Compound & Space group & System & Theory & Remark & Result & experiment \\
\hline
beta-Si3N4 & P63/m & neutral N interstitial, 28-atom cell & r2SCAN meta-GGA & - & theoretical widest band gap in the vicinity of the Fermi level 2.164 eV; theoretical electronic gap between occupied and empty levels 1.291 eV & undoped Si3N4 (amorphous): band gap = 5.0 eV (stoichiometric) \\
(010) CuSe$_2$ surface & Pnnm, No. 58 & thickness t = 12.2 Å & DFT (PBEsol) & - & electronic DOS in a window of about ±0.2 eV centered on the Fermi energy 0.507 states/eV per atom & - \\
hcp Pb & P63/mmc & (0001) surface, 5.8 Å film & DFT (PBE) & - & electronic DOS in a window of about ±0.2 eV centered on the Fermi energy 0.501 states/eV per atom & - \\
vulcanite (CuTe) & Pmmn & - & PBE+D3(BJ) & - & a 3.131 Å; length of lattice vector b 3.998 Å; lattice constant c 6.783 Å; mass density 7.476 g/cc; mean nearest-neighbor separation 2.586 Å; average spacing between adjacent layers 6.783 Å & a = 3.154, b = 4.093, c = 6.962 Å (vulcanite, orthorhombic Pmmn, on the paper's own axes), density = 7.09 g/cm³ (orthorhombic, 298 K) \\
graphite (C) & P6$_3$/mmc, No. 194 & neutral monovacancy (VC) (site 2 of 2), 36 atoms per supercell & r2SCAN meta-GGA & - & highest spin moment of any atom 0.236 Bohr magnetons & - \\
AlRu$_3$ & Fm$\bar{3}$m, No. 225 & neutral missing Ru atom (VRu) (next to 4 Al and 4 Ru), 32 atoms per supercell & r2SCAN meta-GGA & - & electronic DOS in a window of about ±0.4 eV centered on the Fermi energy 1.065 states/eV per atom & - \\
Mo4SSe7 & P3m1 & neutral Mo vacancy (site 3 of 4), 36-atom cell & PBE+D3(BJ) & doubtful: the moment doesn't fit the electron count, so bands are partly filled on this k-mesh & theoretical electronic gap between occupied and empty levels 0.000 eV & - \\
AlNaGe & P4/nmm, No. 129 & Cu on the Ge site (CuGe), 1/8 substitution & PET-MAD-S 1.6 (machine-learned potential) & - & ΔE$_{sub}$ 1.09 eV & - \\
Li & Fm-3m & - & WC & - & electronic DOS in a window of about ±0.2 eV centered on the Fermi energy 0.496 states/eV per atom; mean Fermi speed 7.994 10⁵ m/s & - \\
ZrTiC2 & R-3m & W substituting for Ti, 14.3% W & DFT (PBEsol) & - & electronic DOS in a window of about ±0.4 eV centered on the Fermi energy 0.213 states/eV per atom & - \\
PbSiCSn & Pmm2, No. 25 & atomically thin sheet, 1-layer-thick film & rev-vdW-DF2 & - & energy of cleavage 0.32 J/m2 & - \\
GaBP$_2$ & P3m1, No. 156 & - & DFT (PBEsol) & doubtful & average ε$_∞$ 10.50; direction-averaged n(0) 3.241 & - \\
(10$\bar{1}$0) Bi$_2$In$_2$Eu surface & P$\bar{3}$m1, No. 164 & thickness t = 13.9 Å & DFT (PBEsol) & - & mean nearest-neighbor separation 3.071 Å; separation of the film's two opposite outermost atomic planes 12.15 Å; min. internuclear distance 2.970 Å & - \\
(001) Ti$_2$FeS$_4$ surface & C2/m, No. 12 & thickness t = 15.2 Å & DFT (PBE) & doubtful & electronic DOS in a window of about ±0.2 eV centered on the Fermi energy 0.482 states/eV per atom & - \\
fluorite-type NiSi$_2$ & - & Fe on the Ni site (FeNi), 1/8 substitution & PET-OMat-S (machine-learned potential) & - & ΔE$_{sub}$ -0.57 eV & - \\
Bi$_2$Au & - & (111)-cut slab, approx. thickness 8 Å, Sb instead of the outermost Bi & r²SCAN+rVV10 & - & workfunction 4.63 eV & - \\
BiSbTe$_3$ & R3m, No. 160 & atomically thin sheet, 2 monolayers & PBE+D3 & doubtful & E$_{vac}$ − E$_{CBM}$ 4.54 eV & - \\
Bi$_3$AlGa$_2$ & I$\bar{4}$m2, No. 119 & - & MACE-MPA-0 (machine-learned potential) & - & formation energy per atom 0.03 eV/atom & - \\
(11$\bar{2}$0) Sn$_3$SeTe$_2$ surface & P$\bar{3}$m1, No. 164 & thickness t = 6.7 Å & DFT (PBE) & - & mean nearest-neighbor separation 3.021 Å; separation of the film's two opposite outermost atomic planes 4.362 Å; min. internuclear distance 2.891 Å & - \\
MgZnAsCl & P3m1 & sheet, 2 layers & PBE+D3(BJ) & - & energy of cleavage 0.38 J/m2 & - \\
BiLiCl$_2$Br$_2$ & Cmmm, No. 65 & atomically thin sheet, 3 monolayers & r²SCAN+rVV10 & - & VBM depth below vacuum 7.01 eV & - \\
Co$_3$Fe & - & (001)-cut slab, around 8 Å thick, {111} surface in the parent cubic setting & rSCAN & - & magnetization M 2.03 μB per atom & - \\
MoV$_2$O$_8$ & P2, No. 3 & - & DFT-LDA & - & cell volume per atom 12.3 A^3/atom & MoV2O8 (Cmm2): volume = 13.18 Å³/atom (diffraction) \\
(100) CsO$_3$Cl surface & Pmn2$_1$, No. 31 & thickness t = 6.6 Å & DFT (PBE) & - & VBM depth below vacuum 6.34 eV & - \\